1. RuRh (R-3m, rhombohedral): PW91 mean density of states in a window of roughly ±0.2 eV centred on EF 1.073 states/eV per atom, ⟨vF⟩ 5.499 10⁵ m/s
2. WMoSeS2Te, sheet: rSCAN (remark: doubtful) electron affinity χ 4.60 eV
3. Sn2BiTaO6 (I4/m, tetragonal): DFT (LDA) electron band mass 0.36 m₀
4. Ge2Ga2S5 (P-3m1, trigonal): DFT (LDA) E_f -0.53 eV per atom
5. TiNbFe4 (P3m1, trigonal): DFT-PBE magnetic moment 0.00 Bohr magnetons per atom
6. La3RuAl2O9 (P4/mmm, tetragonal): DFT-PBEsol mean density of states in a window of roughly ±0.4 eV centred on EF 0.190 states/eV per atom, spin polarization near EF -6.65 %, maximum atom-resolved spin moment 0.188 μ_B
7. Ce2TaPO8 (Cm, monoclinic): MACE-MPA-0 (machine-learned potential) V/N 12.2 Å³/atom
8. CaCl2-type CaBr2 (Pnnm): DFT-PBEsol V/N 32.0 Å³/atom; vs measured: volume 32.74 Å³/atom (diffraction)
9. Ru7Pt (P4/mmm, tetragonal): DFT (LDA) mass per unit volume 13.60 g/cm^3, average nearest-neighbor distance 2.630 Å, lattice parameter along the a axis 4.539 Å, c-axis lattice parameter 5.350 Å, average nearest-neighbor distance at the 10-coordinate Pt site 2.650 Å
10. RbAuC2N2 (R-3, rhombohedral), (0001) biaxial strain, ε = -1.6%: HSE06@PBE calculated band-gap energy 4.13 eV
11. ordered PbSe0.4Te0.6 (C2/m, monoclinic), (001) biaxial strain, ε = +1%: GFN1-xTB (tight binding) E(ε) − E(0) 3.304 meV/atom, mean in-plane stress (negative in compression) 1.832 GPa
12. novgorodovaite (CaCH2O3Cl), (001) biaxial strain, ε = -0.5%: DFT (r2SCAN) V/N 11.7 Å³/atom; vs measured: unstrained CaCH2O3Cl (C2/m): volume 11.88 Å³/atom (diffraction)
13. MoSeTe (P63mc, hexagonal): MACE-MPA-0+D3(BJ) (machine-learned potential) E_f -0.47 eV per atom
14. Ti2N2FBr, sheet, +0.5% equibiaxial in-plane strain: DFT-PBEsol lowest zone-center optical phonon frequency (negative if imaginary) -146.3 cm^-1
15. YGaAlN3 (P3m1, trigonal): DFT (r2SCAN) ⟨ε∞⟩ 5.930
16. ordered Ge0.125Si0.875 (P-43m, cubic): DFT (r2SCAN) V/N 20.4 Å³/atom
17. In3GaP3Sb (Pm, monoclinic), uniaxial strain ε = -0.5% along [010]: DFT-PBEsol lattice parameter along the a axis 7.281 Å, b lattice parameter 4.157 Å, c-axis lattice parameter 7.319 Å, mass per unit volume 5.001 g/cm^3, average nearest-neighbor distance 2.500 Å, shortest P nearest-neighbour distance 2.407 Å
18. Mg2ScTa (Pmm2, orthorhombic): DFT (r2SCAN) (remark: doubtful: it includes the strain energy of another functional's geometry) E_f 0.28 eV per atom
19. Na2BaMgP2O8 (P-3, trigonal), (0001) biaxial strain, ε = -2.25%: HSE06@PBE calculated band-gap energy 6.98 eV
20. CuGe2Sn3O6 (P4mm, tetragonal): DFT-PBE magnetic moment 0.01 Bohr magnetons per atom
21. caesium selenide (Cs2Se) (P63/mmc, hexagonal): PBEsol+D3(BJ) V/N 36.6 Å³/atom
22. ZnS (P63mc), at 12 GPa, started as wurtzite: DFT-PBE enthalpy difference with respect to the R3m structure 2.34 meV/atom
23. CrGa4 (C2/m, monoclinic), (001) biaxial strain, ε = +2%: DFT (r2SCAN) mean density of states in a window of roughly ±0.4 eV centred on EF 0.426 states/eV per atom, maximum atom-resolved spin moment 3.505 μ_B
24. BeGeAs2 (R3m, rhombohedral): PBEsol+D3(BJ) calculated band-gap energy 0.00 eV